First-principles data

At the SG4 level, In4AsPSb2 (space group I-4, no. 82) shows a calculated E_gap of 0.0 eV.
According to LDA, pre-perovskite PbTiO3 (space group I4/m, no. 87) (-3.6% uniaxial strain along [001]) has a calculated direct gap Eg,dir of 2.437 eV.
According to HSE06, Sc2CuAgO4 (space group P-6m2) has a calculated E_gap of 3.2 eV.
According to r²SCAN, HfZrV2O8 (space group P422) has a mass per unit volume of 6.685 g/cm³, a mean nearest-neighbour distance of 1.890 angstrom, a cell length a of 5.066 angstrom, a lattice parameter c of 4.835 angstrom and a ⟨dNN⟩ (V site, 4-fold coordination) of 1.830 angstrom.
According to LDA, ScAg5As (space group P4/mmm, no. 123) has an electronic density of states near the Fermi level (within about 0.2 eV) of 0.543 states/eV per atom.
At the SG4 level, Au3B2 (space group Imma, no. 74) shows an electronic density of states near the Fermi level (within about 0.2 eV) of 0.337 states/eV per atom.
According to vdW-DF3-opt1, AgPbSeF (space group P4/nmm) has an elastic constant C13 of 53.51 GPa, an elastic constant C33 of 72.03 GPa, an elastic constant C44 of 28.97 GPa, a VRH Poisson's ratio of 0.335, a longitudinal sound velocity vl (polycrystalline) of 3.368 km s⁻¹ and a transverse elastic wave velocity in the polycrystal of 1.678 km s⁻¹.
In the lab, MoB (I41/amd) shows a volume of 10.23 Å³/atom (diffraction). At the r²SCAN level, tetragonal MoB shows a volume per atom of 10 Å³/atom.
Experimentally, HfSiO4 (amorphous) has a band gap of 6.0 eV. At the DD-RSH-CAM level, HfSiO4 (space group F-43m) shows a calculated E_gap of 9.5 eV.
According to r²SCAN, Ge2Sn2SeTe3 (space group C2/m, no. 12) has a formation enthalpy of -0.2 eV per atom.
At the r²SCAN level, MgSc2Se2Te2 (space group C2, no. 5) shows a formation enthalpy of -1.3 eV per atom.
According to rVV10, 1T-VSe2 (space group P-3m1, no. 164) (at 1.5 GPa) has a total magnetic moment per atom of 0.2 μB/atom.